First-principles data

LuIr4B4 (I4_1/acd), hydrogen interstitial (H_i); r2SCAN meta-GGA; binding energy of one added H atom -0.89 eV; volume that one added H atom takes up 4.5 Å³; change of the cell's net moment with one H atom added 0.00 μB
UAl4 (I4/mmm); r2SCAN meta-GGA; volume 19.6 Å³ per atom
CaPt (Pm-3m), (111) surface; r2SCAN meta-GGA; surface energy 0.95 J/m²
BaSrIr (F-43m); DFT (PBE); calculated band gap 0.00 eV
K2TaF7 (P2_1/c); r2SCAN meta-GGA; density 4.18 g/cm³; energy above competing phases -32 meV/atom; cohesive energy 5.05 eV/atom
ZnSbO2Cl (Cmcm); r2SCAN+D4; energy of formation -1.43 eV per atom
AcPtSi (P63/mmc), (0001) surface; r2SCAN meta-GGA; work function 1.84 eV
La2Ru2Al (C2/c), (11-1) surface; r2SCAN meta-GGA; work function 2.96 eV
MoNi4 (I4/m); r2SCAN meta-GGA; volume 11.3 Å³ per atom [experiment: volume 11.66 Å³/atom (diffraction)]
Be2PoTe (P3m1); HSE06 hybrid DFT; calculated least direct gap 2.77 eV
Bi2Pt2O7 (Fd-3m); r2SCAN meta-GGA; calculated least direct gap 1.17 eV
LiSr2CuO4 (I4/mmm); r2SCAN meta-GGA; volume 13.1 Å³ per atom